- SmOBr (P4/nmm): PBEsol formation energy -2.74 eV/atom; vs experimental value: formation enthalpy -941.3 kJ/mol (with estimated heat capacities, at 298 K, by Knudsen effusion)
- La2Pd6Sn (P-3m1): HSE06 theoretical band gap 0.00 eV
- Fe3Ga2 (R-3m): PBEsol bulk modulus 164 GPa
- Mg2Cd2S3Te (P3m1): sX-LDA theoretical smallest direct gap 0.596 eV
- RaS2 (010) (C2/c), 4.8 Å thick film: HSE06 electron affinity 2.69 eV
- ScBiS3 (P21/m): PET-OMat-S (machine-learned potential) (remark: without LO-TO splitting) highest zone-center phonon frequency 328 cm-1
- ScAgTe2 (001) (P-421m), 9.1 Å thick film: LDA (remark: doubtful: it includes the strain energy of another functional's geometry) surface energy 0.42 J/m2
- MnS2 (R-3m), two-dimensional (2D) nanosheet, 1-layer slab: LDA net magnetic moment 0.81 μB/atom
- LaNiRhSn2 (P4/nmm), neutral vacant nickel site (VNi), 30 atoms per supercell, pure elements as reference: r²SCAN+rVV10 (remark: doubtful: it includes the strain energy of another functional's geometry) formation energy 0.87 eV
- half-Heusler TiPdGe, neutral germanium on the titanium site (GeTi), cell size N_atoms = 24: HSE06 theoretical widest gap near the Fermi level 0.369 eV, theoretical gap between filled and empty levels 0.031 eV
- Rb4Zn2PbSn (Amm2): PBEsol lattice constant a 6.649 Å, lattice constant b 11.31 Å, lattice constant c 8.217 Å
- MgNbOsGa (F-43m): MACE-MPA-0 (machine-learned potential) bulk modulus 202 GPa